PtBiSe (space group Pmn21) was studied in PBEsol, where its volume equals 23.3 Å³/atom.

trigonal ZrTiSnSe6 (space group P3m1) was studied in rev-vdW-DF2, where its lattice constant a equals 3.729 Å, its lattice constant c equals 18.22 Å, its density equals 5.538 g/cm³ and its mean distance to the nearest neighbour equals 2.667 Å.

ilmenite-type calcium tin oxide (-1.5% (0001) biaxial strain) was studied in HSE06, where its strain normal to the (0001) plane equals 1.313 %.

monoclinic BaSrLaNbO6 (space group Cm) was studied in LDA (remark: doubtful: it includes the strain energy of another functional's geometry), where its energy of formation equals -3.35 eV/atom.

Within HSE06, Pt3S5Se (space group R3) (on the lattice of Mo3S5Se) is found to have a theoretical band gap of 1.51 eV.

rhombohedral CoAu2AgIn2 (space group R3m) was studied in PBEsol (remark: doubtful: it relaxed to a cell whose proportions differ from the given one's by over 8%), where its density of states within about 0.2 eV of the Fermi level equals 0.896 states/eV per atom, its spin polarisation near the Fermi level equals -54.87 % and its largest spin moment on one atom equals 1.733 μB.

Within PET-OMAD-S (machine-learned potential), monoclinic Zr4Li (space group C2/m) is found to have a shear modulus (Hill average) of 15.66 GPa, a Young's modulus (Hill average) of 44.02 GPa, a Poisson's ratio (Hill average) of 0.406, a longitudinal speed of sound in a polycrystal of 4.051 km/s, a transverse speed of sound in a polycrystal of 1.615 km/s and an elastic Debye temperature of 198.8 K.

Within PBEsol, tetragonal Rb2Cu2TiS4 (space group P42/mcm) (+1% equibiaxial strain in (001), other strain components zero) is found to have an energy relative to the unstrained cell of 1.090 meV/atom and a mean in-plane stress, positive in tension of 0.993 GPa.

FeAuSb4 (space group P2/m) (-3% biaxial strain in the (001) plane) was studied in r2SCAN, where its longest distance from Fe to its first shell of neighbours equals 2.507 Å and its strain normal to the (001) plane equals 1.500 %.

Experiment gives unstrained Ti3Pt (A15, Pm-3n) a band gap of 0 eV (a metal, no gap). A15 Ti3Pt (shear strain of +1.5% between the [110] and [001] directions) was studied in PBEsol, where its theoretical band gap equals 0.00 eV.

Within PET-OMat-S (machine-learned potential), tetragonal GaPd6Te (space group P4/mmm) is found to have an elastic constant C44 of 31.44 GPa, a Poisson's ratio (Hill average) of 0.400, a longitudinal speed of sound in a polycrystal of 3.917 km/s, a transverse speed of sound in a polycrystal of 1.596 km/s and an elastic Debye temperature of 213.3 K.

Cd2InSn (space group P21/m) was studied in MACE-MPA-0 (machine-learned potential), where its shear modulus (Hill average) equals 5.27 GPa, its Young's modulus (Hill average) equals 15.07 GPa, its highest zone-centre vibration of the computed cell equals 112.6 cm⁻¹, its Poisson's ratio (Hill average) equals 0.430, its longitudinal speed of sound in a polycrystal equals 2.428 km/s and its transverse speed of sound in a polycrystal equals 0.848 km/s.

orthorhombic SnGe (space group Amm2) (-0.5% axial strain in the [100] direction) was studied in PET-OMAD-S (machine-learned potential), where its energy relative to the unstrained cell equals 0.026 meV/atom and its uniaxial stress, positive in tension equals -0.060 GPa.

rhombohedral CsIrF6 (space group R-3m) (+1.5% axial strain in the [0001] direction) was studied in SCAN, where its net moment equals 0.25 μB/atom.

Within PBEsol, GeO2 (space group C2/m) (-0.5% uniaxial strain along [001]) (remark: doubtful) is found to have a hole mass (harmonic mean over directions) of 3.639 m_e.

monoclinic TiMo2S8 (space group C2/m) was studied in GFN1-xTB (tight binding), where its density of states within about 0.4 eV of the Fermi level equals 0.756 states/eV per atom.

Within evGW0@r²SCAN, orthorhombic MgHg2Zn3Se6 (space group Pmm2) (under an applied pressure of 2 GPa) is found to have a theoretical band gap of 1.54 eV.

Within PBEsol, rhombohedral Cs3Ag3As2 (space group R-3m) is found to have an energy of formation of -0.34 eV/atom.

Within MACE-MPA-0 (machine-learned potential), trigonal Li2WF6 (space group P312) (remark: doubtful: it relaxed to a cell whose proportions differ from the given one's by over 8%) is found to have a volume of 12.0 Å³/atom.

Within r²SCAN+rVV10, trigonal PtMo2Se4Te2 (space group P3m1) is found to have a density of states within about 0.2 eV of the Fermi level of 0.323 states/eV per atom.

MgVO3 (space group Cmcm) (-3% biaxial strain in the (010) plane) was studied in DSH, where its theoretical band gap equals 6.82 eV.

In2Ga3P4As (space group Cm) was studied in r2SCAN, where its mean electron mass equals 0.09 m_e.

Within r²SCAN+D3(BJ), trigonal Ca2Al2S5 (space group P-3m1) (cell parameters taken from Ca2Al2Se5) is found to have a hole mass (harmonic mean over directions) of 0.868 m_e, an elastic constant C11 of 68.12 GPa, an elastic constant C12 of 17.99 GPa, an elastic constant C13 of -4.60 GPa and an elastic constant C33 of -10.18 GPa.

Within LDA, tetragonal Pd2CuGa (space group P4/mmm) is found to have a volume of 13.2 Å³/atom.

Within PBEsol, hexagonal YZnAl (space group P63/mmc) (-2.4% (0001) biaxial strain) is found to have a volume of 19.5 Å³/atom.

Within rev-vdW-DF2, AuIn (space group Pnma) (+1.2% uniaxial strain along [100]) is found to have a density of states within about 0.2 eV of the Fermi level of 0.294 states/eV per atom.

rhombohedral SrCaO2 (space group R-3m) (-1% (0001) biaxial strain) was studied in PBEsol, where its volume equals 15.0 Å³/atom.

In experiments on C8H22N2O20 (P-1) at ambient pressure, the optical gap is 4.01 eV. Within HSE06+D3(BJ), triclinic C8H22N2O20 (space group P-1) (under an applied pressure of 4.5 GPa) is found to have a theoretical smallest direct gap of 4.721 eV.

Within HSE06, monoclinic YAlPAs (space group Cm) (cell parameters taken from SbAlPAs) is found to have a theoretical band gap of 0.82 eV.

trigonal Mn2FePdNi2 (space group P3m1) was studied in SCAN, where its density of states within about 0.2 eV of the Fermi level equals 0.639 states/eV per atom, its spin polarisation near the Fermi level equals -56.81 % and its largest spin moment on one atom equals 3.785 μB.

rhombohedral Fe3Sn2 (space group R-3m) was studied in PBEsol, where its volume equals 15.5 Å³/atom.

cubic Ta7Ni (space group Im-3m) (+1.5% (110) biaxial strain) was studied in r2SCAN, where its density of states within about 0.2 eV of the Fermi level equals 1.001 states/eV per atom, its energy relative to the unstrained cell equals 5.048 meV/atom and its mean in-plane stress, positive in tension equals 3.173 GPa.